DFT results

cubic Be3ZnSe4 (P-43m), Zn vacancy defect, in the growth regime where the defect forms most readily
functional: r²SCAN with HSE06 band edges
remark: further charges may be stable
defect formation energy of the +2 charge state for EF at the valence band edge: 1.93 eV
defect formation energy of the 0 charge state for EF at the valence band edge: 2.23 eV
defect formation energy of the -1 charge state for EF at the valence band edge: 2.50 eV
defect formation energy of the -2 charge state for EF at the valence band edge: 3.90 eV

tetragonal SnNi2Sc2 (P4/mbm), (110) slab, terminated by a half layer of Sn, with Sc beneath
functional: DFT (r2SCAN)
scalar surface stress ½ Tr f (positive if tensile): 1.4 N/m

orthorhombic Al4Mg2Si5O18 (Cccm), Al antisite on the Si site, Wyckoff position 4a (0, 0, 0.25)
functional: r²SCAN with HSE06 band edges
remark: further charges may be stable
number of unpaired electrons per defect of charge 0: 1
number of unpaired electrons per defect of charge -1: 0.00

iridarsenite (IrAs2), (010) slab, As-terminated, with Ir beneath, from the bulk band edges
functional: DFT (r2SCAN)
ionization potential: 5.60 eV

monoclinic BiLaBa2O6 (C2/m), K substituting for Ba
functional: hybrid DFT (HSE06)
double donor level (2+/+) above Ev: 0.66 eV
double donor level (2+/+) below Ec: 2.84 eV
transition level (+/−) above Ev: 0.88 eV
transition level (+/−) below Ec: 2.62 eV

hexagonal Al5Ba4 (P6_3/mmc), (10-10) slab, Al-terminated, with a half layer of Ba and Ba2Al2 beneath
functional: DFT (r2SCAN)
outward relaxation of surface Al atoms relative to the slab center: -0.09 Å

monoclinic YSbSe3 (P2_1/m), Se vacancy defect, 2e (0.42, 0.25, 0.34)
functional: DD-RSH-CAM
remark: further charges may be stable
transition level (2+/0) above Ev: 0.88 eV
transition level (2+/0) below Ec: 0.58 eV
acceptor level (0/−) above Ev: 1.16 eV
acceptor level (0/−) below Ec: 0.29 eV

orthorhombic GaLaO3, La interstitial
functional: r²SCAN with HSE06 band edges
remark: further charges may be stable
number of unpaired electrons per defect of charge +3: 0.00
number of unpaired electrons per defect of charge +2: 1
number of unpaired electrons per defect of charge 0: 1
number of unpaired electrons per defect of charge -1: 0.00

Y2CrO6 (C2/c), (110) surface, ending in O (out of 4 O) over O, Cr, O, 3 O (out of 4 O) and Y
functional: DFT (r2SCAN)
outward relaxation of surface O atoms relative to the slab center: 0.16 Å

CrP (Pnma)
functional: DFT (r2SCAN)
nearest-neighbour bond length d(Cr–P): 2.39 Å

Be2Ge2As3P (C2), O on P's site
functional: r²SCAN with HSE06 band edges
0–0 transition energy for electron capture starting from charge state 0: 0.67 eV
lattice relaxation energy for electron capture by the 0 charge state: 0.41 eV
average phonon energy for electron capture in charge state 0: 27 meV
classical electron capture barrier for charge state 0: 0.04 eV

rhombohedral MoLa6O12 (R-3), Mo antisite on the La site
functional: hybrid DFT (HSE06)
remark: further charges may be stable
triple donor level (3+/2+) above Ev: 2.72 eV
triple donor level (3+/2+) below Ec: 1.00 eV
double donor level (2+/+) above Ev: 3.10 eV
double donor level (2+/+) below Ec: 0.63 eV

TeSe5 (C2), Cl on Se's site, site 4c at 0.11 0.62 0.82, in the growth that favours it most
functional: r²SCAN+rVV10 with HSE06 band edges
defect formation energy of the +1 charge state for EF at the valence band edge: 0.67 eV
defect formation energy of the 0 charge state for EF at the valence band edge: 1.26 eV
defect formation energy of the -1 charge state for EF at the valence band edge: 2.18 eV

rhombohedral Rb3CrO6H6 (R-3c), (10-14) slab, H-terminated, with Rb0.5OH2 (out of RbO2H2), Rb0.5O (out of RbO2H2), O and RbCr beneath, from the bulk band edges
functional: hybrid DFT (HSE06)
electron affinity (EA): 0.14 eV

orthorhombic W2O11P2 (Pnma), F substituting for O, direct coordinates 0.49 0.25 0.11, Wyckoff symbol 4c
functional: r²SCAN with HSE06 band edges
remark: further charges may be stable
emission FWHM at room temperature for hole capture in charge state 0: 0.66 eV

rhombohedral SrZr4As6O24 (R-3), Si substituting for As
functional: r²SCAN with HSE06 band edges
remark: further charges may be stable
free-to-bound emission linewidth at room temperature (electron capture in charge state 0): 0.71 eV

monoclinic Ta2Sr3O8 (C2/c), (110) slab, SrO2-terminated, with O beneath
functional: DFT (r2SCAN)
energy of occupied surface states above the valence band maximum: 0.16 eV
energy of the lowest unoccupied surface state below the CBM: 0.46 eV
scalar surface stress ½ Tr f (positive if tensile): 0.0 N/m

cubic ZnSc3N (Pm-3m), (111) slab, N-terminated, with Sc3Zn beneath
functional: DFT (r2SCAN)
work function φ: 4.47 eV

Heusler Co2MnSi (Fm-3m)
functional: DFT (r2SCAN)
ΔHf: -0.49 eV atom⁻¹
experiment: formation enthalpy = -169 kJ/mol (at 298 K, by direct synthesis calorimetry)

Ba3Sn2P4 (P21/c), Ge on P's site, site 4e at 0.47 0.07 0.28
functional: r²SCAN+rVV10 with HSE06 band edges
0–0 transition energy for electron capture starting from charge state 0: 0.72 eV
lattice relaxation energy for electron capture by the 0 charge state: 0.17 eV
average phonon energy for electron capture in charge state 0: 23 meV
lower bound on the Huang–Rhys factor S for electron capture in charge state 0: 7.3
classical electron capture barrier for charge state 0: 0.43 eV
PL peak position for radiative electron capture by the 0 charge state: 0.54 eV

tetragonal Bi2Sr4O (I4/mmm), (001) slab, Sr-terminated, with Bi beneath, from the bulk band edges
functional: hybrid DFT (HSE06)
ionization potential: 3.87 eV

wurtzite AlN (P6_3mc), migration of the Zn_Al–Vac_Al pair, 4- charge state
functional: DFT (r2SCAN)
remark: The guest and the vacancy have formal charges of one sign, so they may repel, and be kept together only by the definition
migration barrier within the (0 0 1) plane: 2.38 eV
highest TS energy among impurity hops: 1.42 eV
upper limit of the migration energy for three-dimensional diffusion: 2.72 eV

BaAg2GeSe4 (I222), N on Se's site
functional: hybrid DFT (HSE06)
acceptor level (0/−) above Ev: 0.04 eV
acceptor level (0/−) below Ec: 0.89 eV

monoclinic TaAlO4 (C2/m), O interstitial
functional: hybrid DFT (HSE06)
double donor level (2+/+) above Ev: 0.18 eV
double donor level (2+/+) below Ec: 5.56 eV
donor level (+/0) above Ev: 1.85 eV
donor level (+/0) below Ec: 3.89 eV
transition level (0/2−) above Ev: 3.06 eV
transition level (0/2−) below Ec: 2.68 eV